{"formula": "KLaNbMoO6", "sg": "C2/m", "xc": "HSE", "volume [Å³/atom]": 13.0}
{"formula": "CuTaO3", "sg": "C2/m", "xc": "r2SCANh", "volume [Å³/atom]": 13.7}
{"formula": "EuSeO3", "sg": "Ama2", "xc": "r²SCAN", "volume [Å³/atom]": 15.0}
{"formula": "Sr2ScRuO6", "sg": "P2_1/c", "xc": "r²SCAN", "volume [Å³/atom]": 12.7}
{"formula": "LiNi2CuB2", "sg": "P6_222", "xc": "GGA-PBEsol", "volume [Å³/atom]": 9.6}
{"formula": "BaAg", "sg": "Pnma", "xc": "r²SCAN", "volume [Å³/atom]": 36.1, "experimental value": "volume = 35.86 Å³/atom (diffraction)"}
{"formula": "KPt4P", "sg": "P-1", "xc": "r²SCAN", "volume [Å³/atom]": 25.6}
{"formula": "K7Au6", "sg": "I4/mmm", "xc": "GGA-PBE", "volume [Å³/atom]": 35.2}
{"formula": "ordered Mg0.75Zn0.25Se", "sg": "P-43m", "xc": "r2SCANh", "volume [Å³/atom]": 25.3}
{"formula": "Mg4P2Te", "sg": "I-4m2", "xc": "HSE", "volume [Å³/atom]": 25.1}
{"formula": "AuScO2", "sg": "P6_3/mmc", "xc": "r2SCAN+rVV10", "volume [Å³/atom]": 13.6}
{"formula": "LuIr2", "sg": "P6_3/mmc", "xc": "GGA-PBE", "volume [Å³/atom]": 17.6, "experimental value": "LuIr2 (Fd-3m): volume = 17.30 Å³/atom (diffraction)"}
{"formula": "BaMgTi2O6", "sg": "R3", "xc": "r²SCAN", "volume [Å³/atom]": 12.0}
{"formula": "KNaGe2H6", "sg": "Cm", "xc": "r²SCAN", "volume [Å³/atom]": 16.1}
{"formula": "LaPaO4", "sg": "I41/amd", "xc": "r²SCAN", "volume [Å³/atom]": 14.0}
{"formula": "MnFe2CoB4", "sg": "Pm", "xc": "r²SCAN", "volume [Å³/atom]": 8.0}
{"formula": "Li3OsO4", "sg": "I4/mmm", "xc": "r²SCAN", "volume [Å³/atom]": 8.5}
{"formula": "AlSbOF4", "sg": "P2_1", "xc": "r²SCAN", "volume [Å³/atom]": 13.7}
{"formula": "CsFeWCl7", "sg": "P4_2/mmc", "xc": "r2SCAN+rVV10", "volume [Å³/atom]": 25.1}
{"formula": "Na3BO3", "sg": "R-3c", "xc": "r²SCAN", "volume [Å³/atom]": 12.1, "experimental value": "Na3BO3 (P21/c): volume = 12.18 Å³/atom (diffraction)"}
{"formula": "Mn7Ni2Bi8", "sg": "P-3m1", "xc": "r2SCAN+rVV10", "volume [Å³/atom]": 22.3}
{"formula": "ThTaB4", "sg": "Cmmm", "xc": "r²SCAN", "volume [Å³/atom]": 11.7}
{"formula": "Tl2FeS5", "sg": "C2", "xc": "r²SCAN", "volume [Å³/atom]": 27.2}
{"formula": "BiCd4O(BO3)3", "sg": "Cm", "xc": "GGA-PBE", "volume [Å³/atom]": 12.7, "experimental value": "volume = 12.21 Å³/atom (293 K, diffraction)"}
{"formula": "LaCo2Zn2", "sg": "I4/mmm", "xc": "r²SCAN", "volume [Å³/atom]": 17.2}
{"formula": "BaSnF4", "sg": "P4/nmm", "xc": "r²SCAN", "volume [Å³/atom]": 17.4}
{"formula": "W2HI2Br3", "sg": "Cm", "xc": "r2SCAN+U+rVV10", "volume [Å³/atom]": 29.6}
{"formula": "SrCdSiS4", "sg": "Ama2", "xc": "r2SCAN+rVV10", "volume [Å³/atom]": 23.7}
{"formula": "Rb2Ni4O8(NO3)", "sg": "P3m1", "xc": "r2SCAN+rVV10", "volume [Å³/atom]": 14.8}
{"formula": "KTa2Se6", "sg": "Immm", "xc": "r2SCAN+rVV10", "volume [Å³/atom]": 23.1}
{"formula": "NaPS3", "sg": "P2_1", "xc": "HSE", "volume [Å³/atom]": 24.7}
{"formula": "KY2SbSe2", "sg": "P-3m1", "xc": "r²SCAN", "volume [Å³/atom]": 29.6}